antifluorite Li2Te in Fm-3m, under an applied pressure of 4.5 GPa by GW (G₀W₀@PBE) -> calculated VBM–CBM gap 3.4 eV
sphalerite (ZnS) by GW (G₀W₀@PBE) -> calculated VBM–CBM gap 3.4 eV [lab value: band gap = 3.84 eV (β, zincblende)]
MoRu2 in I4/mmm by PBEsol -> calculated VBM–CBM gap 0.0 eV
GaAl2P2As in I-4m2 by GW (G₀W₀@PBE) -> calculated VBM–CBM gap 2.1 eV
BeF2 in P6222 by TPSS -> calculated VBM–CBM gap 8.9 eV
SiTiN2 in R-3m by PBEsol -> calculated VBM–CBM gap 0.0 eV
β-Li3Sb, uniaxially strained by -1.5% along [111] by HSE06@PBE -> calculated VBM–CBM gap 1.2 eV [lab value: unstrained Li3Sb (β, Fm-3m): band gap = 1.25 eV]
B3 BeSe by PBEsol -> calculated VBM–CBM gap 2.5 eV [lab value: band gap = 4.3 eV (adamantine, 300 K)]
LaSnPb2 in P4/mmm by SCAN -> calculated VBM–CBM gap 0.0 eV
nickeline (NiAs), uniaxially strained by -0.75% along [0001] by optB88-vdW -> calculated VBM–CBM gap 0.0 eV [lab value: unstrained NiAs (niccolite, P63/mmc): band gap = 0 eV (metallic, no gap)]
InAlO3 in R3m by HSE06@PBE -> calculated VBM–CBM gap 3.9 eV
2H graphite (C), (0001) plane strained biaxially by +2.4%, remaining dimensions unchanged by HSE06 -> calculated VBM–CBM gap 0.0 eV [lab value: unstrained C (graphite, P63/mmc): band gap = 0.0 eV (0 K)]
RuAu in P-6m2 by PBEsol -> calculated VBM–CBM gap 0.0 eV
BN in P-6m2, (0001) biaxial strain, ε = -1% by LDA (VWN) -> calculated VBM–CBM gap 4.2 eV [lab value: unstrained BN (P-6m2): optical gap = 6.04 eV (deep-UV cryogenic micro-photoluminescence of the exciton)]
LiBeAs in P4/nmm, on the lattice of LiBeP by PBEsol+D3(BJ) -> calculated VBM–CBM gap 1.2 eV
purple plague (AuAl2) in Fm-3m, -0.8% biaxial strain in the (110) plane by WC -> calculated VBM–CBM gap 0.0 eV [lab value: unstrained AuAl2 (Fm-3m): band gap = 0 eV (a metal, no gap)]
Ru2GeSi in P4/mmm by PBEsol -> calculated VBM–CBM gap 0.0 eV [lab value: RuSi0.5Ge0.5 (alloy, P213): band gap = 0.2 eV (electrical transport)]
HgZnSe2 in P3m1 by HSE06 -> calculated VBM–CBM gap 0.8 eV
HfTiSi2 in P4/mmm by PBE -> calculated VBM–CBM gap 0.0 eV
MgSiO3 ilmenite by PBEsol -> calculated VBM–CBM gap 6.0 eV [lab value: MgSiO3 (enstatite, Pbca): band gap = 8.8 eV (300 K, normal-incidence specular reflectance)]
WRuN in P4/nmm, cell parameters taken from TaRuN by LDA -> calculated VBM–CBM gap 0.0 eV
zinc-blende InP in F-43m, +0.75% biaxial strain in the (111) plane by PBE -> calculated VBM–CBM gap 0.4 eV [lab value: unstrained InP (zincblende, F-43m): band gap = 1.42 eV (0 K)]
cubic BAs in F-43m, +4.5% uniaxial strain along [111] by GW (G₀W₀@PBEsol) -> calculated VBM–CBM gap 1.6 eV [lab value: unstrained BAs (zincblende, F-43m): band gap = 1.82 eV]
B1 CaS, uniaxially strained by -2% along [001] by PBEsol+D3 -> calculated VBM–CBM gap 2.2 eV [lab value: unstrained CaS (NaCl type, Fm-3m): band gap = 4.43 eV (single crystal, 2 K, indirect, X conduction band to Gamma valence band)]